Computed values

compound, symmetry, case, method, remark, result, observed
monoclinic Nb2FeTeS5, "Cm, No. 8", -, r2SCAN+rVV10, doubtful, DOS spin polarization near E_F -29.62 %, -
monoclinic Cr2CuS4, "P2/m, No. 10", -, SCAN, "doubtful: differences from other cells or methods may come from unequal k-meshes, smearings or other settings", DOS spin polarization near E_F 68.41 %, -
rhombohedral FeRh4, "R-3m, No. 166", -, PBEsol, -, DOS spin polarization near E_F -4.65 %; highest spin moment of any atom 2.560 μB, -
monoclinic Sn2TiIn3O6, "C2/m, No. 12", C2/m order with 67% unlike pairs, BEEF-vdW, doubtful, DOS spin polarization near E_F -1.75 %, -
Ba2IrCuO6, I4/m, "+3% biaxial strain in the (100) plane, other dimensions held", PBEsol, -, DOS spin polarization near E_F 46.98 %; average in-plane stress (tensile positive) 6.463 GPa, -
D019 GaFe3, -, -, r2SCAN, -, DOS spin polarization near E_F -31.95 %; highest spin moment of any atom 2.509 μB, GaFe3 (Fm-3m): ordered moment = 2.5 μB (for Fe)
orthorhombic PbNi2Co2U, "Imm2, No. 44", -, r2SCAN, doubtful, DOS spin polarization near E_F -49.20 %; highest spin moment of any atom 1.986 μB, -
tetragonal RhCs2Cl5, "P4/mmm, No. 123", -, SCAN+rVV10, doubtful, DOS spin polarization near E_F -35.09 %, -
cubic In2Pu, "Fd-3m, No. 227", -, WC, -, DOS spin polarization near E_F 81.33 %; highest spin moment of any atom 5.207 μB, -
YCoF6, R-3, -, PBEsol, -, DOS spin polarization near E_F -100 %; highest spin moment of any atom 3.128 μB, -
monoclinic MoCuO4, "C2/c, No. 15", -, PBEsol, -, DOS spin polarization near E_F -9.27 %; highest spin moment of any atom 0.499 μB, -
tetragonal NiBa2P2, "I4/mmm, No. 139", at 2 GPa, r2SCAN, -, DOS spin polarization near E_F -63.58 %; highest spin moment of any atom 0.969 μB, -
NbCo6Ti5, Cmmm, at 8 GPa, r2SCAN, -, DOS spin polarization near E_F 66.15 %; highest spin moment of any atom 1.381 μB, -
tetragonal Al2CdMn, "I4/mmm, No. 139", -, PBEsol, not the ground state; doubtful, "DOS spin polarization near E_F 17.23 %; magnetocrystalline anisotropy energy (MAE, easy axis positive) -0.039 meV/atom", -
tetragonal Fe5ZrSc4, "P4/mmm, No. 123", -, r2SCAN, -, DOS spin polarization near E_F -59.54 %; highest spin moment of any atom 2.720 μB, -
SnSiMn6Ge4, P6/mmm, -, r2SCAN, -, DOS spin polarization near E_F -27.08 %; highest spin moment of any atom 2.403 μB, -